Simulation summary

With BEEF-vdW, we obtain for Mg3Y2Co2 (C2/m) (remark: doubtful: it includes the strain energy of another functional's geometry) a formation energy of -0.11 eV per atom.
With r2SCAN+D3(BJ), we obtain for C₆H₉BrN₂Se₂ (C2/c) (remark: doubtful: the cell isn't fully relaxed) a formation energy of -0.04 eV per atom.
Calculations on Cr₂KF₇ (Cmmm) with GGA-PBEsol (remark: not the ground state) yield a V/N of 12.8 A^3/atom.
With SOGGA11, we obtain for Pt₂Co₃ (P-3m1) (biaxially strained by -1.5% in the (0001) plane) a mean density of states in a window of roughly ±0.2 eV centred on E_F of 1.013 states/eV per atom, a spin polarization P close to the Fermi level of -39.11 %, a largest local magnetic moment (spin contribution) of 1.845 μB, a total energy per atom referenced to zero strain of 9.818 meV/atom and a half-trace of the in-plane stress tensor (compression negative) of -7.887 GPa.
With r²SCAN, we obtain for Al4SiC4 (P63mc) (-1% uniaxial strain along [0001]) a total energy per atom referenced to zero strain of 1.439 meV/atom and a uniaxial stress (tension positive) of -4.093 GPa.
With GGA-PBEsol, we obtain for La₂O₃ (lanthanum oxide) (Pnma) (biaxially strained by +0.5% in the (100) plane) a V/N of 15.5 A^3/atom. As measured, unstrained La2O3 (Ia-3) has a volume of 18.62 Å³/atom (diffraction).
Calculations on V₂Ba₃O₆ (I4/mmm) with r²SCAN yield a volumetric mass density of 6.008 g/cm³, an average nearest-neighbor distance of 2.177 angstrom, a unit cell dimension a of 3.953 angstrom, a lattice constant c of 21.57 angstrom and a V-site bond length averaged over the 5 nearest neighbours of 1.979 angstrom.
Calculations on CeAg3Sb2 (P-3m1) with rMS-RPBEl yield a largest local magnetic moment (spin contribution) of 0.928 μB.
Calculations on NiMnCeGe₂ (I-4m2) with r2SCAN+SOC yield a mean density of states in a window of roughly ±0.2 eV centred on E_F of 1.125 states/eV per atom, a largest local magnetic moment (spin contribution) of 3.545 μB and a maximum absolute m_orb over all atomic sites of 0.300 μB.
With PBEsol+DMFT, we obtain for NiPt2Cu4 (R3m) a largest long-lived d-shell local moment in the paramagnetic state of 0.442 μB, a highest instantaneous on-site magnetic moment of the d electrons of 1.047 μB and a quasiparticle mass enhancement of 1.634.
Calculations on X2-yttrium orthosilicate with HSE yield a calculated E_gap of 6.52 eV. When it is measured, the optical gap is 6.69 eV (8 K).
Calculations on MoZrTi₂C₄ (C2/m) with optB88-vdW yield a calculated E_gap of 0.00 eV.
Calculations on Nb₂PdTe₆ (C2/m) (uniaxial strain ε = -3% along [010]) with r²SCAN yield a mean density of states in a window of roughly ±0.2 eV centred on E_F of 0.219 states/eV per atom.
Calculations on Sn₂NbS₅Se (P3m1) (uniaxial strain ε = -1.5% along [11-20]) with HSE yield a mean density of states in a window of roughly ±0.2 eV centred on E_F of 0.190 states/eV per atom.
Calculations on InRuTiSc (P4mm) with RPA@r2SCAN yield a formation energy of -0.50 eV per atom.
Calculations on Bi₄Se₃Te₃ (R3m) (uniaxially strained by +2.4% along [11-20], zero transverse strain) with HSE06+D3 yield a calculated direct band gap of 0.629 eV, a total energy per atom referenced to zero strain of 4.202 meV/atom and a uniaxial stress (tension positive) of 1.749 GPa.
With PET-OMat-S (machine-learned potential), we obtain for Zn₆Mg₂Cs₂As₃P₃ (Fmm2) (Fmm2-ordered, unlike-pair fraction 57%) a min. optical phonon freq. at Γ (imag. as negative) of 32.52 cm⁻¹.
With PBEsol+DMFT, we obtain for FeBe₅ (F-43m) (uniaxial strain ε = -3% along [001]) a largest long-lived d-shell local moment in the paramagnetic state of 0.749 μB, a highest instantaneous on-site magnetic moment of the d electrons of 1.734 μB and a quasiparticle mass enhancement of 1.732.
Calculations on Mg₅Cd₂S₇ (R3m) with r²SCAN yield a V/N of 23.4 A^3/atom.
Calculations on Al₈As₇Sb (R3) with MACE-MPA-0+D3(BJ) (machine-learned potential) (remark: without LO-TO splitting) yield a highest optical phonon frequency at Γ of 323 cm⁻¹.
Calculations on CoFe₃AlZr (R3m) with PET-OMat-S (machine-learned potential) (remark: not the ground state) yield a bulk modulus of 108 GPa.
Calculations on Pb₂ZnPtO₆ (R3) (R3-ordered, unlike-pair fraction 47%) with GGA-PBEsol yield a mean density of states in a window of roughly ±0.4 eV centred on E_F of 0.216 states/eV per atom and a total energy with respect to the R3 configuration with 68% unlike-atom pairs of 13.38 meV/atom.
Calculations on Au₂TlKI₄ (I222) with LAK yield a calculated direct band gap of 3.019 eV.
With r²SCAN, we obtain for Ba2ZnN2 (I4/mmm) a unit cell dimension a of 4.171 angstrom, a lattice constant c of 12.94 angstrom, a volumetric mass density of 5.430 g/cm³ and an average nearest-neighbor distance of 2.148 angstrom. Experiment gives Ba2ZnN2 (I4/mmm) a = 4.152, c = 13.055 Å (diffraction).
Calculations on AgKC₂N₂ (R-3m) (uniaxial strain ε = -2% along [1-100]) with HSE06+BSE yield a lowest direct exciton binding energy of 1.617 eV, an optical gap (lowest bright exciton) of 3.089 eV and a n(589 nm) with excitonic effects of 1.818. In the lab, unstrained AgKC2N2 (P-31c) shows a refractive index of 1.63 (at 589 nm, along c, 298 K).
Calculations on Y₂Na₂SbCl₅ (I4/mmm) (P = 1 GPa) with GW (G0W0@HSE06) yield a calculated direct band gap of 1.353 eV.
With DSH, we obtain for SrB₂S₄ (R-3) (+3% equibiaxial strain in (0001), other strain components zero) a calculated E_gap of 4.98 eV.
With SevenNet-0+D3(BJ) (machine-learned potential), we obtain for SiO₂ (silica) (P2₁/c) (biaxially strained by -1% in the (001) plane) (remark: doubtful) a total energy per atom referenced to zero strain of 0.445 meV/atom and a half-trace of the in-plane stress tensor (compression negative) of -0.479 GPa.
With PET-OMat-S (machine-learned potential), we obtain for Pb₂STe (Cm) a V/N of 31.3 A^3/atom.
Calculations on V3W2 (C2/m) with GGA-PBEsol yield a min. optical phonon freq. at Γ (imag. as negative) of 119.9 cm⁻¹.
Calculations on BiPd₆Pb (P4/mmm) with r²SCAN yield a formation energy of -0.27 eV per atom.
With GGA-PBEsol, we obtain for In3Al2P3As2 (Cm) a formation energy of -0.32 eV per atom.